[DFT-HSE06] tetragonal ordered Sn0.5Ge1.5Pb3 (No. 119): computed VBM–CBM gap = 0.00 eV
[DFT-HSE06] LuNbS4 (C2/c): E_form = -1.41 eV per atom
[PET-OMat-S (machine-learned potential)] orthorhombic Nb5In3 (No. 65): wavenumber of the lowest-lying optical phonon at the Brillouin zone centre (negative if imaginary) = 98.32 cm^-1
[PET-OMAD-S (machine-learned potential)] monoclinic ZrVC (No. 12): arithmetic mean of the Voigt and Reuss shear moduli = 76.05 GPa, Hill-averaged Young's modulus = 196.2 GPa, Poisson's ratio (Hill) = 0.290, polycrystalline longitudinal sound velocity = 6.395 km s⁻¹, polycrystalline transverse sound velocity = 3.479 km s⁻¹, Debye temperature from elastic wave velocities = 484.3 K
[DFT-r2SCAN] GeSi4C5 (I-4m2): volume per atom = 10.6 Å³ per atom
[r2SCAN+D3(BJ)] triclinic Al2Sn2Si2O11 (No. 2): reciprocal of the direction-averaged inverse hole effective mass = 3.351 m₀, arithmetic mean of the Voigt and Reuss shear moduli = 26.19 GPa, Hill-averaged Young's modulus = 64.38 GPa, highest Γ-point phonon frequency of the simulation cell = 1005 cm^-1, Poisson's ratio (Hill) = 0.229
[DFT-r2SCAN] cubic Ba2ZrNbO6 (No. 225): D(E) averaged from about 0.2 eV below to about 0.2 eV above EF = 0.220 states/eV per atom, arithmetic mean of the Voigt and Reuss shear moduli = 94.54 GPa, Hill-averaged Young's modulus = 240.2 GPa, single-crystal elastic constant C11 = 331.2 GPa, single-crystal elastic constant C12 = 95.58 GPa, single-crystal elastic constant C44 = 81.58 GPa
[PET-OMAD-S+D3(BJ) (machine-learned potential)] orthorhombic ordered HgBr0.25Cl1.25I0.5 (No. 42) (remark: doubtful: it relaxed to a cell whose proportions differ from the given one's by over 8%): highest Γ-point phonon frequency of the simulation cell = 263.4 cm^-1, E_mix (ref. Hg2Br3I and Hg2Cl3I, both Pmm2) = 4.238 meV/atom
[r2SCAN+D3(BJ)] trigonal Sn3TeSe5 (No. 156) (remark: without LO-TO splitting): ω_max(Γ) = 253 cm^-1
[HSE06+BSE] rhombohedral CsRb2AsF6 (No. 146), fixed CsRb2SbF6 cell: Eb (lowest direct exciton) = 1.873 eV, energy of the first bright exciton = 4.357 eV, refractive index at 589 nm including excitonic effects = 1.617
[DFT-PBEsol] SrSc3Zn2 (P4/mmm): wavenumber of the lowest-lying optical phonon at the Brillouin zone centre (negative if imaginary) = 58.92 cm^-1, phonon resistivity ρph perpendicular to c at room temperature = 63.57 uOhm cm, phonon-limited electrical resistivity ρc at room temperature = 130.0 uOhm cm, EPC constant λ = 0.599, electron mean free path at room temperature = 2.238 nm
[DFT (LDA)] monoclinic InZn2 (No. 12): E_form = 0.12 eV per atom
[GW (G0W0 from PBE)] KTaO3 (Pm-3m), +1.2% uniaxial strain along [001]: computed Eg (direct) = 4.075 eV; vs lab value: unstrained KTaO3 (Pm-3m): smallest direct gap 4.15 eV (295 K, spectroscopic ellipsometry)
[DFT-PBEsol] In4BN4Sb (R3m), at 3 GPa (remark: doubtful): D(E) averaged from about 0.2 eV below to about 0.2 eV above EF = 0.130 states/eV per atom
[PET-MAD-S 1.6 (machine-learned potential)] monoclinic Au2ZnSnS3Te (No. 8): arithmetic mean of the Voigt and Reuss shear moduli = 14.31 GPa, Hill-averaged Young's modulus = 38.78 GPa, Poisson's ratio (Hill) = 0.355, polycrystalline longitudinal sound velocity = 3.072 km s⁻¹, polycrystalline transverse sound velocity = 1.457 km s⁻¹, Debye temperature from elastic wave velocities = 167.6 K
[GW (G0W0 from PBEsol)] rhombohedral SrCaZrPbO6 (No. 146), under uniaxial strain of +1.6% in the [1-100] direction, other dimensions fixed: computed VBM–CBM gap = 3.50 eV